With r2SCAN+rVV10, we obtain for C15H17AgN2O2S (space group P-1) a bulk modulus of 13 GPa.
Calculations on PbRu(PO4)2 (space group C2/m) with DFT (r2SCAN) yield an atomic volume of 13.0 Å^3/atom.
With DFT (r2SCAN), we obtain for YSc2Ni4Si4 (space group Immm) an average imaginary part of the interband relative permittivity (800–2500 nm) of 20.
Calculations on Sc6RuRh5 (space group Cmmm) with DFT (r2SCAN) yield a ρ × λ (worst axis) of 21.8 ×10⁻¹⁶ Ω m².
Calculations on NaSi (space group C2/c) with DFT (r2SCAN) yield a shear modulus G of 11.2 GPa, a Young's modulus of elasticity of 28.3 GPa, a Poisson's ratio ν of 0.27, a crystal density of 1.79 g/cm^3, a B of 17.6 GPa and an A_U of 2.1. Experimentally, it has a bulk modulus of 24 GPa (powder, Murnaghan equation of state).
With DFT (r2SCAN), we obtain for Ag4In5Ga (space group C2/m) a real relative permittivity (n² − k²) at 633 nm of -30 and an imaginary permittivity ε″ at 633 nm of 18.
Calculations on SrCaCuO3 (space group C2/m) with DFT (r2SCAN) yield an E above hull of 8 meV/atom, a cohesion energy of 5.08 eV/atom and a crystal density of 4.93 g/cm^3.
Calculations on C10H12F6FeN4O6S2 (space group P-1) with r2SCAN+rVV10 shifted to the HSE06 gap yield a refractive index in the long-wavelength limit of 1.52, an optical permittivity ε_opt of 2.32, a refractive index at a wavelength of 589 nm of 1.53, a double refraction at long wavelengths of 0.094, a birefringence Δn at 589 nm of 0.100 and a constringence of 65.
With r2SCAN+U, we obtain for MgMn2Si4O12 (space group C2) an elastic constant C44 of 71.5 GPa, an elastic constant C55 of 70.6 GPa, an elastic constant C66 of 77.0 GPa, an elastic constant C15 of 13.1 GPa, an elastic constant C25 of 4.9 GPa and an elastic constant C35 of -3.4 GPa.
With DFT (r2SCAN), we obtain for Pt2ZrGa (space group Cmcm) a number of 5d electrons per platinum atom in filled states of 8.9, an occupied Pt 5d band center relative to the Fermi level of -3.93 eV, a number of 4d electrons per zirconium atom in filled states of 2.9, an occupied Zr 4d band center relative to the Fermi level of -3.10 eV, a number of 4s electrons per gallium atom in filled states of 1.2 and an occupied Ga 4s band center relative to the Fermi level of -7.57 eV.
With DFT (r2SCAN), we obtain for Y4Ni2InSi4 (space group C2/m) a number of 4d electrons per yttrium atom in filled states of 2.2, an occupied Y 4d band center relative to the Fermi level of -2.49 eV, a number of 3d electrons per nickel atom in filled states of 8.9, an occupied Ni 3d band center relative to the Fermi level of -2.17 eV, a number of 5s electrons per indium atom in filled states of 1.1 and an occupied In 5s band center relative to the Fermi level of -6.07 eV.
Calculations on Hf4VFe5 (space group P4/mmm) with DFT (r2SCAN) yield a ρ × λ (worst axis) of 39.7 ×10⁻¹⁶ Ω m² and a spin polarization P of the electric current of 28 %.
Calculations on SrCa2CoF8 (space group P2/m) with r2SCAN+U yield a ratio of bulk to shear moduli (K/G) of 2.74, a longitudinal acoustic velocity of 5.72 km/s, a transverse acoustic velocity of 2.83 km/s, a mean sound speed of 3.18 km/s, a T_Debye of 399 K and an amorphous limit of the lattice thermal conductivity of 1.1 W/m-K.
Calculations on Y3Ru (space group Pnma) with DFT (r2SCAN) yield an Y 4d contribution to N(E_F) in states per eV per Y atom of 0.64 and a Ru 4d contribution to N(E_F) in states per eV per Ru atom of 0.27.
Calculations on HfTaAs (space group Pnma) with DFT (r2SCAN) yield a plasma energy of 3.30 eV, a root-mean-square Fermi velocity of 3.92 ×10⁵ m/s, a ρλ of 19.8 ×10⁻¹⁶ Ω m², a lowest Drude plasma frequency of 2.94 eV, a largest principal plasma frequency of 3.51 eV and a ρ_0λ along the best axis of 17.5 ×10⁻¹⁶ Ω m².
With r2SCAN+rVV10, we obtain for Y4CSb2 (space group I4/mmm) an atomic volume of 25.4 Å^3/atom.
Calculations on LiMgPaS4 (space group Imma) with DFT (r2SCAN) yield a Mg quadrupolar coupling constant C_Q (absolute value) of 3.00 MHz, a highest Mg NQR frequency of 0.900 MHz, an electric field gradient (EFG) V_zz at protactinium nuclei of 23.3 ×10²¹ V/m² and a Pa quadrupolar asymmetry parameter η_Q of 0.67.
Calculations on Ra2PmRuO6 (space group Fm-3m) with DFT (r2SCAN) yield an energy offset ΔE to the next same-spin valence band of 0.20 eV.
With DFT (r2SCAN), we obtain for AcOsSi2 (space group P2_1/m) a number of 6d electrons per actinium atom in filled states of 2.4, an occupied Ac 6d band center relative to the Fermi level of -3.13 eV, a number of 5f electrons per actinium atom in filled states of 0.5, an occupied Ac 5f band center relative to the Fermi level of -3.39 eV, a number of 5d electrons per osmium atom in filled states of 7.1 and an occupied Os 5d band center relative to the Fermi level of -2.73 eV.
Calculations on MgCoRuSi (space group F-43m) with DFT (r2SCAN) yield a magnetic moment of 0.00 μB per atom.
Calculations on TiCl3 (space group C2/m) with r2SCAN+U+rVV10 yield a magnetic moment of 0.00 μB per atom.
With r2SCAN+rVV10, we obtain for RbKPdS2 (space group Imm2) a number of 3p electrons per sulfur atom in filled states of 4.9 and a DOS-weighted average of E − E_VBM over occupied S 3p states of -2.31 eV.
With DFT (r2SCAN), we obtain for Ag2InS3 (space group Fdd2) a mean atoms-in-molecules (AIM) basin volume for Ag of 21.6 Å³, a mean atoms-in-molecules (AIM) basin volume for In of 19.1 Å³ and a mean atoms-in-molecules (AIM) basin volume for S of 27.1 Å³.
Calculations on BaMg2AgGa (space group I4mm) with DFT (r2SCAN) yield an atomic volume of 26.3 Å^3/atom.